First-principles data

At the PBEsol level, W₂SiP (No. 99) shows a computed electronic band gap of 0.00 eV.
At the GAM level, SnSe₂ (tin diselenide) (No. 122) shows a computed electronic band gap of 1.32 eV. Experimentally, SnSe2 (CdI2 type (C6), P-3m1) has a band gap of 1.0 eV (indirect).
According to HSEsol, SmIr₂Ge₂ (No. 139) has a computed electronic band gap of 0.00 eV.
According to HSE06, zincblende magnesium telluride (ε_biax = +2.4% in the (001) plane) has a computed electronic band gap of 3.08 eV. As measured, unstrained MgTe (F-43m) has a band gap of 3.6 eV.
According to HSE03, ordered Ga₀.₄Al₀.₆As (No. 8) (-2.4% axial strain in the [100] direction) has a computed electronic band gap of 1.71 eV.
According to HSE06, MgPt₄AgSb (No. 123) has a computed electronic band gap of 0.00 eV.
According to DD-RSH-CAM, NaScBi2O6 (R3) has a computed electronic band gap of 2.27 eV.
According to HSEsol, CsK2ScP2O8 (P-3m1) (+1.2% uniaxial strain along [11-20]) has a computed electronic band gap of 6.14 eV.
According to PBEsol0, SrCu2Se2 (I4/mmm) has a computed electronic band gap of 2.25 eV.
According to HSE06, MgS (P63mc) has a computed electronic band gap of 4.53 eV.
According to HSEsol, ordered EuRh₂As₀.₅P₁.₅ (No. 38) has a computed electronic band gap of 0.00 eV.
According to LDA, Zr₂Zn₂GaSn (No. 187) has a computed electronic band gap of 0.00 eV.